DFT results

## (010) MnLi₂O₂F surface (space group No. 9), slab thickness = 13.1 Å
MS2 results
max. atomic spin moment ms: 3.653 μB

## NiAl2O4 (space group Fd-3m)
r2SCAN results
max. atomic spin moment ms: 1.584 μB

## (100) VTiO₄ surface (space group No. 65), slab thickness = 6.4 Å
PBEsol results
max. atomic spin moment ms: 0.948 μB

## MnPS₃ (space group No. 12)
LDA results
max. atomic spin moment ms: 3.994 μB
experiment: ordered moment = 4.43 μB (for Mn, by neutron diffraction)

## MnO, thin film exposing the (001) face, roughly 11 Å in thickness, outermost Mn sites occupied by Ni
PBE results
remark: doubtful
max. atomic spin moment ms: 4.153 μB

## alpha-FeBiO₃
LDA results
max. atomic spin moment ms: 3.860 μB
experiment: ordered moment = 3.75 μB (R3c, for Fe)

## ZrTi3O8 (space group C222), neutral Ti vacancy (site 2 of 2), 36-atom cell
r2SCAN results
max. atomic spin moment ms: 0.988 μB

## Bi₄Pt₄GdLa₃ (space group No. 215)
PW91+U results
max. atomic spin moment ms: 6.904 μB

## Al5GaN6 (space group P31m), Cd substituting for Al (site 2 of 2), 20% Cd
RPBE results
max. atomic spin moment ms: 0.231 μB

## rokühnite (H₄FeO₂Cl₂)
PBE results
max. atomic spin moment ms: 3.566 μB

## MnZnO3 (space group R32)
PBEsol results
max. atomic spin moment ms: 2.241 μB

## Fe3Ge (space group Pm-3m), (111) surface, 6.2 Å film
PBE results
max. atomic spin moment ms: 2.285 μB